Within PET-OMat-S (machine-learned potential), Y2InN3 [P-3m1] is found to have a formation energy per atom of -1.11 eV per atom. LaBiAl2O6 [P4/nbm] was studied in SevenNet-l3i5+D3(BJ) (machine-learned potential), where its formation energy per atom equals -2.80 eV per atom. Within rVV10, MgSnSe2 [P4/nmm] is found to have a formation energy per atom of -0.59 eV per atom. Within DFT-LDA, Pd3Pt3Si2 [Pmmm] is found to have a formation energy per atom of -0.47 eV per atom. Within DFT (PBEsol), ordered Cd0.5Zn0.5SnO3 [R3] is found to have a formation energy per atom of -1.54 eV per atom. Within DFT (PBEsol), Lu2NiSi3 [P-6m2] is found to have a formation energy per atom of -0.69 eV per atom. orthorhombic potassium niobium oxide (initial symmetry Pm) was studied in DFT (PBE), where its formation energy per atom equals -2.62 eV per atom. In experiments on KNbO3 (Amm2), the formation enthalpy is -1336 kJ/mol (orthorhombic perovskite, powder, 298 K, oxide melt solution calorimetry with thermochemical cycle). Within SCAN, La2CuO4 [Cmce] (remark: doubtful: it includes the strain energy of another functional's geometry) is found to have a formation energy per atom of -2.94 eV per atom. Within MACE-MPA-0 (machine-learned potential), ordered Sc0.6In0.4N [C2/m] is found to have a formation energy per atom of -1.05 eV per atom. Within PET-MAD-S 1.6 (machine-learned potential), SrMg2Tl [P4/mmm] (remark: doubtful: it relaxed to a cell whose proportions differ from the given one's by over 8%) is found to have a formation energy per atom of -0.09 eV per atom. Within DFT (PBEsol), ordered W0.5Mo0.5O3 [P4mm] (remark: doubtful: it includes the strain energy of another functional's geometry) is found to have a formation energy per atom of -2.08 eV per atom. Within MACE-MPA-0 (machine-learned potential), Cu3Br2I [I4/mmm] is found to have a formation energy per atom of -0.14 eV per atom. Within AM05, lithium metatantalate [P4/mbm] is found to have a formation energy per atom of -2.67 eV per atom. When LiTaO3 (hexagonal, R3c) is measured, the formation enthalpy is -1419.2 kJ/mol (298 K). Within r2SCAN meta-GGA, A-site-ordered perovskite BaLaCo2O6 [P4/mmm] is found to have a formation energy per atom of -2.23 eV per atom. ordered W0.5Mo0.5Se2 [P-6m2] was studied in PBE+D3(BJ), where its formation energy per atom equals -0.62 eV per atom. Within DFT (PBEsol), Ga5BAsSb5 [Pmm2] is found to have a formation energy per atom of 0.04 eV per atom.